Computed values

formula, symmetry, functional, atomic volume [Å^3/atom], lab value
vanadyl molybdate (VMoO5), "P4/n, tetragonal", r²SCAN+U+rVV10, 12.7, volume = 13.30 Å³/atom (diffraction)
chromium tantalum oxide Cr2Ta2O11, "R-3m, rhombohedral", r2SCAN, 14.7, -
magnesium cadmium telluride MgCd7Te8, "F-43m, cubic", r²SCAN+rVV10, 34.4, -
bismuth cuprate (Bi2CuO4), "P4/ncc, tetragonal", r2SCAN, 15.1, "volume = 14.96 Å³/atom (75 K, diffraction)"
scandium nickel iridium silicide ScNiIrSi3, "I4/mmm, tetragonal", r2SCAN, 15.4, -
TiLuSbO6, "P312, trigonal", r2SCAN, 12.1, -
rubidium iron molybdate (RbFeMo2O8), "P-3m1, trigonal", r²SCAN+U, 17.6, -
scandium zirconium nitride Sc7ZrN8, "Fm-3m, cubic", r2SCAN, 11.4, -